Computed values

* AlVO4 in F-43m, -1% biaxial strain in the (001) plane: BLYP+U computed bandgap energy 3.23 eV
* 2H-cuprous aluminate, uniaxial strain ∥ [1-100]: -3%: DFT (PBEsol) atomic volume 9.7 Å³ per atom [experiment: unstrained CuAlO2 (P63/mmc): volume = 9.99 Å³/atom (diffraction)]
* cubic Al2 Ru1 Ti1 in F-43m, no. 216, (001) biaxial strain, ε = +2.4%: DFT (PBEsol) atomic volume 14.3 Å³ per atom
* alpha-tantalum hemicarbide, (11-20) biaxial strain, ε = +0.8%: HSE06 hybrid DFT min. optical phonon freq. at Γ (imag. as negative) 126.3 cm⁻¹
* tetragonal Cu1 K1 O2 Rb2 in I4/mmm, no. 139: DFT (PBEsol) second-order elastic constant C33 98.88 GPa, second-order elastic constant C44 4.94 GPa, Hill-averaged Poisson ratio 0.336, longitudinal wave velocity of the polycrystalline aggregate 3.587 km s⁻¹, shear sound speed (polycrystalline) 1.783 km s⁻¹, ΘD (elastic) 208.7 K
* trigonal S1 Se3 Sn1 Zn3 in P3m1, no. 156: DFT (PBEsol) computed bandgap energy 0.24 eV
* tetragonal Ca1 La1 Zn1 in I4mm, no. 107: r2SCAN meta-GGA length of lattice vector a 3.661 Å, unit cell dimension c 13.72 Å, volumetric mass density 4.412 g/cc, average distance from each atom to its closest neighbor 3.169 Å
* hexagonal ordered Mg0.5Zn1.5Ni in P6/mmm, no. 191, in the unit cell of MgPd2Zn3: PET-OMat-S (machine-learned potential) min. optical phonon freq. at Γ (imag. as negative) 63.96 cm⁻¹